Formula  Space group  System  experiment  Functional  Result
Hf2Ta5NbC6  R3m  far pair  -  PET-OMAD-S (machine-learned potential)  defect pairing energy (negative when pairing is favourable) 0.017 eV
alpha-V₂O₅  -  (100) surface plane, 5.3-Å-thick slab  bulk V2O5 (Pmmn): smallest direct gap 2.3 eV (powder, diffuse reflectance)  vdW-DF3-opt2  calculated direct gap E_g,dir 2.539 eV